Calculations on a neutral cadmium interstitial in Cd4HgS6Zn (space group P3m1) (36-atom cell, from the pure elements) with PBEsol+D3 (remark: doubtful: it includes the strain energy of another functional's geometry) yield an E_f of 1.31 eV.

Calculations on the C3Mo2Zr2 (11-20) surface (space group R3m) (7.9 Å film) with DFT-HSE06 yield a calculated band gap of 0.00 eV.

With PET-OMAD-S (machine-learned potential), we obtain for a neutral titanium-on-zirconium antisite defect in Al2Cu2Pd2TiZr (space group P-4m2) (32-atom cell, from the pure elements) an E_f of 0.28 eV.

With PBEsol+SOC, we obtain for N4TiV3 (space group Pm-3m) a near-Fermi-level density of states (DOS, window half-width ≈ 0.4 eV) of 0.771 states/eV per atom.

With optB88-vdW, we obtain for Ni substituting for Fe in CaFeSbO5 (space group C2/c) (1 in 4) (remark: doubtful: it includes the strain energy of another functional's geometry) a substitution energy of 2.08 eV.

With DFT-r2SCAN, we obtain for the (11-20) surface of Sn4SbP2 (space group R-3m) (10.2 Å film) an avg. NN distance rNN of 2.698 Å, a distance between the top and bottom atomic planes of the slab of 9.344 Å and a shortest interatomic distance d_min of 2.572 Å.

With r²SCAN+rVV10, we obtain for substitutional gold on the copper site (site 1 of 2) in Co11Cu3 (space group P-6m2) (16.7% Au) a near-Fermi-level density of states (DOS, window half-width ≈ 0.4 eV) of 0.752 states/eV per atom, a spin polarization around the Fermi energy of -64.21 %, a total magnetic moment per cell of 39.13 μ_B and a largest local spin magnetic moment μ_spin of 1.938 μ_B.

Calculations on Fe substituting for P (site 1 of 2) in CdP2 (space group Pna21) (1 in 16) with DFT-PBEsol yield a calculated largest energy gap near the Fermi level of 0.318 eV and a calculated gap between the highest occupied and lowest unoccupied levels of 0.318 eV. Experimentally, undoped CdP2 (phase not stated) has a band gap of 2.02 eV.

With optB88-vdW, we obtain for Sb substituting for Ge in La6SiGe2Se3 (space group P-1) (1 in 6) a calculated gap between the highest occupied and lowest unoccupied levels of 0.000 eV.

Calculations on the GeNb (001) surface (space group P213) (12.7 Å film) with DFT-r2SCAN yield an E_vac − EF of 4.10 eV.

With HSE12, we obtain for the MnNi3Zn2 (10-10) surface (space group P-3m1) (7.0 Å film) (remark: doubtful: it includes the strain energy of another functional's geometry) a surface energy γ of 1.84 J m-2.

Calculations on the (100) surface of NaLaTiO4 (space group P4/nmm) (3.7 Å film) with HSE12s yield a conduction band minimum below the vacuum level of 1.46 eV.

Calculations on Fe substituting for Al (11-fold site) in δ-Al3Ni2 (space group P-3m1) (1 in 18) with DFT-r2SCAN yield a substitution energy of 1.74 eV.

With DFT-PBEsol, we obtain for the AsGa4InSb4 (11-20) surface (space group R3m) (4.3 Å film) a conduction band minimum below the vacuum level of 3.87 eV.

Calculations on a (101) film of Sc2ZrGa2 (about 12 Å thick (on the ordered crystal's own axes), with In for the outermost Ga) with HISS yield an E_vac − EF of 3.55 eV.

With HISS+SOC, we obtain for MoSSe (space group Pnnm) a calculated band gap of 1.56 eV. In experiments on MoSSe (P3m1), the optical gap is 1.68 eV (film, 1 layer, photoluminescence).

Calculations on neutral interstitial hydrogen in Ge5Sn (space group P21) (24-atom cell) with DFT-r2SCAN yield a calculated largest energy gap near the Fermi level of 0.345 eV and a calculated gap between the highest occupied and lowest unoccupied levels of 0.000 eV.

Calculations on substitutional lanthanum on the calcium site (4-fold site) in CaHfO3 (space group Cmcm) (1 in 8) with DFT-HSE06 (remark: doubtful: it includes the strain energy of another functional's geometry) yield a substitution energy of 1.25 eV.

Calculations on a neutral H interstitial in Ta3Ti2VC6 (space group P-1) (24-atom cell) with DFT-r2SCAN yield a maximum displacement of a host atom from its unrelaxed position of 0.203 Å.

With DFT-HSE06, we obtain for the (110) surface of TiTaNbIr (space group F-43m) (11.2 Å film) a calculated band gap of 0.00 eV.

With HSEsol, we obtain for the (110) surface of AmP (space group Fm-3m) (8.0 Å film) a near-Fermi-level density of states (DOS, window half-width ≈ 0.2 eV) of 0.433 states/eV per atom, a spin polarization around the Fermi energy of 99.99 % and a largest local spin magnetic moment μ_spin of 5.999 μ_B.

Calculations on substitutional bismuth on the selenium site (next to 3 Ba, 1 Ca and 2 Sn) in Ba2CaSe4Sn (space group P2/m) (1 in 16) with DFT-r2SCAN yield a calculated largest energy gap near the Fermi level of 1.266 eV and a calculated gap between the highest occupied and lowest unoccupied levels of 0.150 eV.

With DFT-HSE06, we obtain for a neutral Al vacancy (next to 4 P) in In3Al3P5Sb (space group Cm) (36-atom cell, from the pure elements) (remark: doubtful: it includes the strain energy of another functional's geometry) an E_f of 5.72 eV.

With DFT-PBEsol, we obtain for the Hf3MnN (110) surface (space group Cmcm) (12.4 Å film) an E_vac − EF of 3.47 eV.